Sc₂ZrNi₄Si₄ (space group Immm) by PBE => K0 151 GPa
zinc-blende magnesium selenide (space group F-43m) by r2SCAN+rVV10 => K0 51 GPa [measured: MgSe (Fm-3m): bulk modulus 62.8 GPa (powder, energy-dispersive X-ray diffraction under pressure)]
CsInBiSb (space group C2/m) by r2SCAN+rVV10 => K0 17 GPa
NaMgBi (space group P4/nmm) by r2SCAN+rVV10 => K0 27 GPa
B2 ReAl by r2SCAN => K0 237 GPa
LuScNi₂ (space group Pmmn) by r2SCAN => K0 96 GPa
YAuSi (space group P6₃/mmc) by r2SCAN => K0 107 GPa
DyRuSi (space group Pnma) by PBE => K0 133 GPa
CaSi₂CN₂ (space group Cc) by r2SCAN => K0 179 GPa
kyawthuite (bismuth antimonate) by r2SCAN => K0 99 GPa
PaMn₂P₂ (space group I4/mmm) by r2SCAN => K0 143 GPa
TlLuS₂ (space group R-3m) by r2SCAN+rVV10 => K0 55 GPa